tetragonal Sc₄ZrN₅ (I4/mmm, tetragonal)
functional: DFT-r2SCAN
net magnetic moment: 0.00 μB per atom

monoclinic NaYAs₄O₁₂ (C2/c, monoclinic)
functional: r2SCAN+rVV10
net magnetic moment: 0.00 μB per atom

monoclinic PbSc₂Te₄ (C2/m, monoclinic)
functional: DFT-r2SCAN
net magnetic moment: 0.00 μB per atom

triclinic Bi₄O₇ (P1̄, triclinic)
functional: r2SCANh
net magnetic moment: 0.00 μB per atom

trigonal Hf₄Al₂CN (P3̄m1, trigonal)
functional: DFT-r2SCAN
net magnetic moment: 0.00 μB per atom

YAlSe3 (Pm)
functional: DFT-r2SCAN
net magnetic moment: 0.00 μB per atom

tetragonal CaHf₄N₅ (I4/m, tetragonal)
functional: DFT-r2SCAN
net magnetic moment: 0.00 μB per atom

tetragonal Rh₃P₂ (P4̄m2, tetragonal)
functional: DFT (LDA)
net magnetic moment: 0.00 μB per atom

K2CaP2O6 (C2/m)
functional: DFT-r2SCAN
net magnetic moment: 0.00 μB per atom

tetragonal LiPrAsH (P4/nmm, tetragonal)
functional: DFT-r2SCAN
remark: 4f moments left out
net magnetic moment: 0.00 μB per atom

tetragonal LaMn₂Si₂ (I4/mmm, tetragonal)
functional: DFT-r2SCAN
net magnetic moment: 0.00 μB per atom
expt.: net moment 0.688 μB/atom (give or take 0.08, the ferromagnetic component of a canted order, at 3 K, by neutron diffraction, on a powder)

SrMgAl (Imma)
functional: DFT-r2SCAN
net magnetic moment: 0.00 μB per atom

cubic Cu₇Zn₉ (Pm3̄m, cubic)
functional: DFT (LDA)
net magnetic moment: 0.00 μB per atom

orthorhombic HoB (Cmcm, orthorhombic)
functional: optB86b-vdW
remark: 4f moments left out
net magnetic moment: 0.00 μB per atom

hexagonal Ca₆Zn₂In (P6̄2m, hexagonal)
functional: r2SCAN+rVV10
net magnetic moment: 0.00 μB per atom

orthorhombic MgAlCrS₄ (Imma, orthorhombic)
functional: r2SCAN+rVV10
net magnetic moment: 0.00 μB per atom